GGA-PBEsol predicts that wurtzite GaSb (P63mc) (+2% biaxial strain in the (10-10) plane) (remark: without LO-TO splitting) has a top optical phonon of 216 cm⁻¹. Measurements on GaSb (F-43m) find a highest zone-centre phonon of 226 cm⁻¹ (by Raman scattering, on a bulk sample).

GGA-PBEsol gives rhombohedral MgMnO₂ (R3̄m) (remark: not the ground state; without LO-TO splitting) a top optical phonon of 515 cm⁻¹.

GGA-PBEsol gives a 2D sheet of PtAsF (uniaxial strain εyy = +1.5%, y in-plane and ⊥ shortest lattice vector) (remark: without LO-TO splitting) a top optical phonon of 341 cm⁻¹.

PET-OMat-S (machine-learned potential) predicts that tetragonal NbCo₂Mo (P4mm) (remark: without LO-TO splitting) has a top optical phonon of 224 cm⁻¹.

GFN1-xTB (tight binding) predicts that Ge3Si (P-4m2) (-3% biaxial strain in the (100) plane) (remark: without LO-TO splitting) has a top optical phonon of 351 cm⁻¹.

PET-OMAD-S+D3(BJ) (machine-learned potential) gives trigonal MoSeTe (P3̄m1) ((0001) in-plane biaxial strain of +2%) (remark: without LO-TO splitting) a top optical phonon of 320 cm⁻¹.

PET-OMat-S (machine-learned potential) predicts that Co2GeWO7 (Cm) (remark: without LO-TO splitting) has a top optical phonon of 935 cm⁻¹.

GGA-PBEsol predicts that wurtzite LiF (remark: without LO-TO splitting) has a top optical phonon of 532 cm⁻¹. Experimentally, LiF (Fm-3m) has a highest zone-centre phonon of 305.2 cm⁻¹.

MACE-MPA-0 (machine-learned potential) gives YInGaN3 (C2/m) (remark: without LO-TO splitting) a top optical phonon of 613 cm⁻¹.

GGA-PBEsol gives CaF2-type CoSi₂ ((111) in-plane biaxial strain of -2.25%) (remark: without LO-TO splitting) a top optical phonon of 369 cm⁻¹.

MACE-MPA-0 (machine-learned potential) predicts that V4Co7Ge6 (Im-3m) (remark: without LO-TO splitting) has a top optical phonon of 289 cm⁻¹.

GGA-PBEsol predicts that tetragonal PtNiSi₂ (P4mm) (remark: without LO-TO splitting) has a top optical phonon of 414 cm⁻¹.

PET-OMat-S (machine-learned potential) gives Pb2SnS2Te (Imm2) (remark: without LO-TO splitting) a top optical phonon of 187 cm⁻¹.

PBE+D3 predicts that 1T-SnSe₂ (P3̄m1) (remark: without LO-TO splitting) has a top optical phonon of 238 cm⁻¹.

GGA-PBEsol gives tetragonal Sr₂GaTaO₆ (I4/m) (-3% uniaxial deformation along [001], cell otherwise fixed) (remark: without LO-TO splitting) a top optical phonon of 888 cm⁻¹.

r²SCAN gives a 2D sheet of MoSSe (remark: without LO-TO splitting) a top optical phonon of 426 cm⁻¹.

PET-OMat-S (machine-learned potential) predicts that W7Cr (C2/m) (remark: without LO-TO splitting) has a top optical phonon of 248 cm⁻¹.

GGA-PBE gives Na2Te (Fm-3m) (+1.6% uniaxial strain along [111]) (remark: without LO-TO splitting) a top optical phonon of 150 cm⁻¹.

PET-OMAD-S+D3(BJ) (machine-learned potential) predicts that tetragonal PbSnO₂ (P4/nmm) ((001) in-plane biaxial strain of -0.8%) (remark: without LO-TO splitting) has a top optical phonon of 504 cm⁻¹.

GGA-PBE gives h-ScN (P63/mmc) (remark: without LO-TO splitting) a top optical phonon of 496 cm⁻¹. As measured, ScN (Fm-3m) has a highest zone-centre phonon of 340.7 cm⁻¹ (film, spectroscopic ellipsometry).

MACE-MPA-0 (machine-learned potential) gives trigonal Cs₂SnSiO₄ (P3̄m1) (remark: without LO-TO splitting) a top optical phonon of 379 cm⁻¹.

MACE-MPA-0 (machine-learned potential) predicts that NaCl-type SnP (uniaxial strain ∥ [001]: -4.5%) (remark: without LO-TO splitting) has a top optical phonon of 229 cm⁻¹.

PET-OMAD-S (machine-learned potential) predicts that Rb3BrI2 (P4/mmm) (remark: without LO-TO splitting) has a top optical phonon of 97 cm⁻¹.

PET-MAD-S 1.6 (machine-learned potential) predicts that GaAlAsSb (Pmm2) (remark: without LO-TO splitting) has a top optical phonon of 346 cm⁻¹.